Computed values

Within HSE, the (010) surface of CaMgSi (space group Pnma) (8.8 Å film) is found to have an E_vac − E_CBM of 2.76 eV.

Within PET-OMat-S (machine-learned potential), the (010) facet of monoclinic Ni2GeSi (space group #11) (6.7 Å film) is found to have a surface formation energy of 1.50 J/m2.

Within GGA-PBEsol, the (100) surface of TaNbN2 (space group Imm2) (7.2 Å film) is found to have a mean NN distance of 2.094 Å, a geometric slab thickness excluding atomic radii of 5.750 Å and a shortest interatomic distance of 1.969 Å.

A Pb-for-In substitution in orthorhombic Na3InO2 (space group #47) (1 in 4) was studied in GGA-PBE, where its substitution energy equals -0.01 eV.

Within LAK, a Te-for-Se substitution in rock-salt calcium selenide (space group #225) (1 in 16) is found to have a theoretical max. energy gap near E_F of 2.715 eV and a theoretical E_LUMO − E_HOMO of 2.715 eV. Experiment gives undoped CaSe (Fm-3m) a band gap of 3.85 eV.

A freestanding sheet of orthorhombic ScHO2 (space group #36) (2 layers) was studied in rev-vdW-DF2 (remark: doubtful), where its E_vac − E_CBM equals 1.54 eV.

Within MEAM (force field), the (10-10) facet of omega-phase titanium (18.5 Å film) is found to have a surface formation energy of 2.77 J/m2. Experimentally, Ti (phase not stated) has a mean surface energy of 1.7 J/m² (high temperature, printed temperature unit doubtful).

monoclinic Zn2MgO3 (space group #8) was studied in HSE06@PBE, where its theoretical E_g equals 3.26 eV. In the lab, Zn2MgO3 (alloy, P63mc) shows a band gap of 3.99 eV (film, optical transmission).